First-principles data

- CuPdAu7 in P-31m: PET-OMAD-S (machine-learned potential) mean atomic volume 16 A^3/atom
- calcium iridate in P6$_3$22, +0.5% (0001) biaxial strain: OFR2 mean atomic volume 14 A^3/atom [measured: unstrained CaIrO3 (Cmcm): volume = 11.34 Å³/atom (298 K, diffraction)]
- Ir$_2$PbB$_2$ in I4/mmm, in the Ir$_2$GaB$_2$ lattice: DFT-HSE06 density of states within about 0.2 eV of the Fermi energy 0.278 states/eV per atom
- Si3Ge5 in R3m, +3% biaxial strain in the (0001) plane: evGW0@r2SCAN calculated minimum vertical band gap 0.593 eV
- Pd2Cu3Ni2 in R3m: DFT-r2SCAN density of states within about 0.2 eV of the Fermi energy 0.728 states/eV per atom, degree of spin polarisation around E$_F$ -49.47 %, maximum local spin moment 0.924 μ_B
- Sc$_2$ZrPd in P4/mmm, -0.5% (001) biaxial strain: PET-OMAD-S (machine-learned potential) mean atomic volume 20 A^3/atom
- Fe$_2$Co$_2$Pt$_4$Ni$_5$ in Cm: DFT-r2SCAN avg. NN distance at the Co site (12 neighbors) 2.596 Å
- TiWCo$_2$Si$_4$ in P2/m: PET-OMat-S (machine-learned potential) (remark: without LO-TO splitting) highest Γ-point phonon frequency 437 1/cm
- NbMn$_2$Ga in Fm$\bar{3}$m, in the MoMn$_2$Ga lattice: DFT-PBEsol density of states within about 0.2 eV of the Fermi energy 0.731 states/eV per atom, average Fermi velocity 2.358 10⁵ m/s, degree of spin polarisation around E$_F$ -90.25 %, Voigt–Reuss–Hill shear modulus 114.2 GPa, Hill-averaged Young's modulus 299.2 GPa, second-order elastic constant C$_{11}$ 368.4 GPa
- Fe$_{14}$AlSn in Cmmm, -2% (010) biaxial strain: DFT-r2SCAN density of states within about 0.4 eV of the Fermi energy 0.606 states/eV per atom, degree of spin polarisation around E$_F$ -45.08 %, maximum local spin moment 2.885 μ_B
- alpha-diplatinum silicide, +2.4% (100) biaxial strain: DFT-r2SCAN cell parameter along the c axis 6.107 Å, calculated density 14.72 g/cm3, mean NN distance 2.460 Å, shortest bond length from Si to its first coordination sphere 2.460 Å, longest center-to-vertex distance in the Si coordination polyhedron 2.520 Å, strain along the (100) plane normal -2.906 % [measured: unstrained Pt2Si (tetragonal, I4/mmm): a = 3.93, c = 5.91 Å; unstrained Pt2Si (α, ZrH2 type, I4/mmm): density = 15.196 g/cm³ (at 34 at.% Si, X-ray density)]
- MgCd$_2$S$_3$ in P3m1: WC hole eff. mass (directional harmonic avg.) 0.390 m_0